formula, symmetry, functional, atomic volume [Å3/atom], experiment
ScTe3, No. 11, r²SCAN+rVV10, 29.9, -
Sn2Ni2NbSc, No. 122, r2SCAN, 18.2, -
ordered Ge0.1875Si0.8125, No. 1, HSE06, 20.6, -
AlCuY, No. 189, r2SCAN, 19.0, -
AgAl3As2Te2, Cmm2, r²SCAN+rVV10, 26.2, -
SnMgCu2Te4, No. 121, r2SCAN, 29.9, -
Eu2SiS4, No. 11, r2SCAN, 23.7, volume = 23.94 Å³/atom (diffraction)
InPd5As, No. 123, r2SCAN, 16.2, -
V4SnO12, No. 13, HSE06, 14.0, -
Pd12PtCu6, R-3, r2SCAN, 14.0, -
InAl2As3, Cc, r2SCAN, 24.6, -
rock-salt EuO, -, r2SCAN, 16.1, volume = 17.01 Å³/atom (diffraction)